Task: estimate the r²SCAN result for monoclinic LiMgScWN$_{4}$ (Pc).
Answer: bulk elastic modulus 114 GPa

Task: estimate the r²SCAN result for tetragonal intermetallic MgCu$_{3}$Zn$_{2}$ (P4/mmm).
Answer: bulk elastic modulus 106 GPa

Q: What does r²SCAN give for orthorhombic lutetium ruthenium silicide LuRuSi$_{3}$ (Cmmm)?
A: The bulk elastic modulus is 103 GPa.

Q: What does r²SCAN give for SnS2 (Fd-3m)?
A: The bulk elastic modulus is 45 GPa.
Measurements on SnS2 (berndtite, P-3m1) find a bulk modulus of 29 GPa (single crystal, isothermal, linear P-V fit to 5 GPa, static compression).

Task: estimate the r²SCAN result for triclinic magnesium nickel manganese oxide Mg$_{8}$Ni$_{3}$Mn$_{2}$O$_{13}$ (P1).
Answer: bulk elastic modulus 176 GPa

Q: What does r2SCAN+rVV10 give for orthorhombic ordered Zn$_{6}$Ga$_{0.5}$Al$_{1.5}$Sb$_{4}$Te$_{5}$ (P2$_{1}$2$_{1}$2)?
A: The bulk elastic modulus is 51 GPa.

Q: What does r²SCAN give for YbTe (P63/mmc)?
A: The bulk elastic modulus is 42 GPa.
Experimentally, YbTe (Fm-3m) has a bulk modulus of 46 GPa (powder, high-pressure X-ray diffraction).

Task: estimate the r²SCAN result for hexagonal lithium hafnium tantalum phosphide LiHf$_{2}$Ta$_{3}$P$_{6}$ (P6$_{3}$/mcm).
Answer: bulk elastic modulus 143 GPa